HSE06 hybrid DFT run on SnZrBa2O6 (Fm-3m, #225), at 4 GPa finished: calculated smallest direct gap = 6.290 eV; vs measured: BaZr0.5Sn0.5O3 (alloy, Pm-3m) at ambient pressure: band gap = 4.2 eV (UV-vis diffuse reflectance at room temperature)
HSE12s run on TiSiC2 (P-4m2), -2% uniaxial strain along [001] finished: calculated smallest direct gap = 1.135 eV
HSE06 hybrid DFT run on AlGaB2Sb4 (Amm2, #38) finished: calculated smallest direct gap = 0.527 eV
HSE06 hybrid DFT run on PbB2HfSe6 (R-3, #148) finished: calculated smallest direct gap = 1.900 eV
WC run on BaLa2O4 (Cmcm) finished: calculated smallest direct gap = 2.676 eV
rVV10 run on ordered TiS1.5Se0.5 (C2/m, #12), fixed Zr2S3Se cell finished: calculated smallest direct gap = 0.537 eV
SCAN+rVV10 run on CN6O (Pnma), at 2 GPa finished: calculated smallest direct gap = 3.910 eV
SCAN run on ordered Ge0.25Si0.75 (Pmmn, #59) finished: calculated smallest direct gap = 0.928 eV
TASK run on Ga2In2BAs5 (I-4m2, #119) finished: calculated smallest direct gap = 0.526 eV
mTASK run on ZnSiN2 (P3m1, #156), at 6 GPa finished: calculated smallest direct gap = 2.023 eV
DFT (PBEsol) run on ordered Mg0.5Zn0.5O (R3m, #160), ε_biax = +1.2% in the (10-10) plane finished: calculated smallest direct gap = 1.554 eV; vs measured: Mg0.5Zn0.5O (alloy, P63mc): band gap = 4.5 eV (film)
HSE06 hybrid DFT run on ordered AlP0.2Sb0.8 (I-4, #82) finished: calculated smallest direct gap = 2.152 eV
HSE06 hybrid DFT run on Zn2BeHgS4 (R3m, #160) finished: calculated smallest direct gap = 2.033 eV, hole mass (harmonic mean over directions) = 0.559 m_e
DD-r2SCANH run on MgSiPBi (I212121) finished: calculated smallest direct gap = 0.996 eV
DD-RSH-CAM run on wolframite-type VInO4 (P2/c, #13), ε_biax = +1.5% in the (001) plane finished: calculated smallest direct gap = 3.974 eV
r2SCANh run on Cd3Zn3SeTe5 (P3m1) finished: calculated smallest direct gap = 1.277 eV
r2SCAN50 run on CdSn4S2Se3 (R3m) finished: calculated smallest direct gap = 3.417 eV
HSE12 run on SnBi2CaO6 (R3, #146), uniaxial strain ε = -0.5% along [11-20] finished: calculated smallest direct gap = 4.790 eV, energy relative to the unstrained cell = 0.092 meV/atom, uniaxial stress, positive in tension = -0.423 GPa
DFT-LDA run on ZrSnSSe3 (P3m1), at 1.5 GPa finished: calculated smallest direct gap = 0.825 eV
GW (G₀W₀@r2SCAN) run on NaLaTiO4 (P4/nmm) finished: calculated smallest direct gap = 4.814 eV
HSE06+D3(BJ) run on alpha-Bi2SeO5, uniaxial strain ε = -0.8% along [001] finished: calculated smallest direct gap = 4.104 eV
DD-r2SCANH run on alpha-CF4 (C2/c), at 4 GPa finished: calculated smallest direct gap = 17.51 eV
CAM-B3LYP run on HfSnS4 (P-3m1), +0.5% biaxial strain in the (0001) plane finished: calculated smallest direct gap = 5.443 eV
HSE06 hybrid DFT run on ordered ZnSe0.125Te0.875 (P3m1, #156), under biaxial strain of -3% in the (10-10) plane, other dimensions fixed finished: calculated smallest direct gap = 1.649 eV, energy relative to the unstrained cell = 19.80 meV/atom, mean in-plane stress, positive in tension = -3.985 GPa
PBEsol+D3 run on Cd3LiRbO4 (Cm, #8), uniaxial strain ε = +1% along [010] finished: calculated smallest direct gap = 0.730 eV
DD-r2SCANH run on TlKS (P3m1, #156) finished: calculated smallest direct gap = 2.834 eV
DFT (PBEsol) run on Ag2SrBaP2 (P-3m1, #164) (remark: doubtful: the gap is so narrow that the bands may be crossed or inverted) finished: calculated smallest direct gap = 0.357 eV
SCAN run on Tl2Na2TiTe4 (C222) finished: calculated smallest direct gap = 1.708 eV
HISS run on TiBaN2 (P4/nmm, #129) finished: calculated smallest direct gap = 2.677 eV, hole mass (harmonic mean over directions) = 0.835 m_e
HISS run on TiPt2S2Se4 (P3m1) finished: calculated smallest direct gap = 0.833 eV
r2SCAN meta-GGA run on B2NP (P-4m2, #115), uniaxial strain ε = +1% along [001] finished: calculated smallest direct gap = 0.738 eV
HSE06 hybrid DFT run on MgO (P6_3/m, #176) finished: calculated smallest direct gap = 4.958 eV; vs measured: MgO (magnesia, Fm-3m): band gap = 7.8 eV